Calculated properties

low quartz (silicon(IV) oxide), (0001) plane strained biaxially by -1.5%; PBEsol+D3(BJ); computed E_gap: 5.83 eV [expt.: unstrained SiO2 (quartz, P3121): band gap = 9.0 eV (approximate)]
Hf3Ge3N8 (space group R-3m); r2SCAN; atomic volume: 11.7 Å³/atom
ZrGe₂SiO₈ (space group C2), C2 chemical order, 100% hetero-pairs; SevenNet-0 (machine-learned potential); atomic volume: 18.1 Å³/atom
KBiSn2O6 (space group Amm2), +2% uniaxial strain along [010]; PBE; computed E_g (direct): 1.730 eV
Sr₂BN₂I (space group R3̄m); HSE06@PBE; computed E_gap: 3.60 eV
ordered InGa₀.₅Al₀.₅O₃ (space group P6̄m2), (0001) plane strained biaxially by -0.5%; MACE-MPA-0 (machine-learned potential); atomic volume: 11.6 Å³/atom
InGa6AlN8 (space group Pm), -1% biaxial strain in the (010) plane; GFN1-xTB (tight binding); atomic volume: 13.2 Å³/atom
CdHfAs₂O₈ (space group I4̄m2); CHGNet 0.3.0 (machine-learned potential); atomic volume: 12.6 Å³/atom
ScGe₂TaO₆ (space group Fm3̄m); SevenNet-l3i5 (machine-learned potential); formation enthalpy: -1.95 eV per atom
distrontium iridium tetroxide (space group I4/mmm); LDA; atomic volume: 13.3 Å³/atom [expt.: Sr2IrO4 (I41/acd): volume = 13.89 Å³/atom (diffraction)]
BiSb3Se4Te2, sheet, -1.6% biaxial strain in its plane; HSE06@PBE; computed E_g (direct): 1.655 eV
HfZrCl8 (space group P2); MACE-MPA-0+D3(BJ) (machine-learned potential); atomic volume: 28.1 Å³/atom
MoReS₂Se₂ (space group Cm), (100) plane strained biaxially by +0.8%; PBE; computed E_gap: 0.00 eV
Ba₂ZrPbO₆ (space group P4/mmm); PBE; atomic volume: 15.7 Å³/atom
AuSbS₂ (space group C2/m); PBEsol (remark: doubtful); average band velocity magnitude at E_F: 8.133 10⁵ m/s
GeCrTe3, sheet, +2.4% biaxial strain in its plane; TPSS; hole conductivity effective mass (directional harmonic mean): 0.253 m_0; largest local magnetic moment (spin contribution): 3.151 μB; ΔE vs. the undeformed cell: 10.15 meV atom⁻¹; mean in-plane 2D stress (positive = tensile): 1.586 N/m